orthorhombic HfO2 (P21212) by HSE06@PBE => theoretical E_g 5.68 eV [expt.: HfO2 (phase not stated): band gap = 6.0 eV (gate oxide)]
Ti3VO8 (Cm) by PBE => theoretical E_g 0.33 eV
rhombohedral GeSb2Te4 (R3m), two-dimensional structure, 1-layer-thick film by rev-vdW-DF2 (remark: doubtful) => ionisation energy 4.72 eV
Ba2Sr2BiSb (Imm2) by SevenNet-0 (machine-learned potential) => bulk modulus B 22 GPa
SnGeRhVTe6, two-dimensional structure by r2SCAN (remark: doubtful) => E_vac − E_CBM 4.75 eV
rhombohedral Ga4PAs3 (R3m), biaxial ε_∥ = -0.5% in (0001) ∥ {111}_cubic by r2SCAN => theoretical widest band gap in the vicinity of the Fermi level 0.947 eV, theoretical energy separation between the highest filled and lowest empty states 0.947 eV [expt.: Ga4PAs3 (alloy, F-43m): band gap = 1.72 eV (film, photoluminescence)]
cubic In2Ge2O7 by r2SCAN+rVV10 => theoretical widest band gap in the vicinity of the Fermi level 2.224 eV, theoretical energy separation between the highest filled and lowest empty states 2.224 eV [expt.: In2Ge2O7 (C2/m): band gap = 4.43 eV]
monoclinic HfMoNi2Si8 (P2/m) by PBEsol (remark: doubtful: the cell and its end members may not have kept one structure) => enthalpy of mixing ΔH_mix from the R-3m end members HfNiSi4 and MoNiSi4 18.42 meV per atom
In2AlGaSSe3 (P3m1), Fe substituting for Al, 1 in 4 by vdW-DF => total spin moment per cell 3 μB, largest single-site spin moment (m_max) 2.983 μB
chalcopyrite CuInSe2 (110), 8.2 Å slab by LDA => theoretical lowest direct bandgap 0.737 eV [expt.: bulk CuInSe2 (I-42d): band gap = 1.0 eV]
C, P substituting for C in a sheet, 12.5% P by LDA (remark: doubtful) => total spin moment per cell 0.485 μB, largest single-site spin moment (m_max) 0.058 μB
GaB5P3As3 (P3m1), Pb substituting for B (site 3 of 5), 1 in 15 by MACE-MPA-0 (machine-learned potential) => substitution energy 3.66 eV